Computed values

CsLuS₂ in R3̄m / HSE06@PBE / calculated Eg (direct): 3.824 eV
ordered PdGe₀.₅Si₀.₅ in P2₁/m, (010) face, film 3.5 angstroms in thickness / PBEsol (remark: doubtful) / density of states within about 0.2 eV of the Fermi energy: 0.481 states/eV per atom
AgCuBr₂ in R3m, (112̄0) face, film 8.4 angstroms in thickness / HSEsol / calculated VBM–CBM gap: 2.4 eV
PtPBr in P3m1, two-dimensional (2D) nanosheet, 2-layer / PBE+D3(BJ) (remark: doubtful) / CBM depth below vacuum: 4.6 eV
BiSbSe₂Te in R3m, two-dimensional (2D) nanosheet, 3-layer / r2SCAN+D4 / calculated VBM–CBM gap: 0.7 eV [expt.: bulk BiSbSe2Te (tetradymite solid solution, R-3m): band gap 0.3 eV (77 K, scanning tunneling spectroscopy)]
Y₂O₃ in R3̄c, neutral interstitial H atom, supercell of 30 atoms / PBE / total spin moment ms of the cell: 1 μ_B / largest atomic spin magnetic moment: 0.611 μ_B
beta-Li₃Sb, neutral Sb-site vacancy, 32-atom supercell, Sb-rich conditions / PBEsol / defect formation enthalpy ΔHf: 3.5 eV
Ba₃SrSc₂Nb₂O₁₂ in P4mm / PBE (remark: doubtful) / CBM effective mass: 0.45 m0
InAlPSb in P3m1, (11-20) surface, 8.5 Å film / PBE+D3(BJ) / E_vac − E_VBM: 4.9 eV
InFe₃O₆ in R3 / WC / largest atomic spin magnetic moment: 3.795 μ_B
Ga₃B₃As₂N₄ in Cm / PBEsol / average volume per atom: 11 Å3/atom
ordered Sn₀.₅Si₀.₅O₂ in P2₁, (001) face, film 9.4 angstroms in thickness / MACE-MPA-0 (machine-learned potential) / surface energy γ: 0.3 J/m2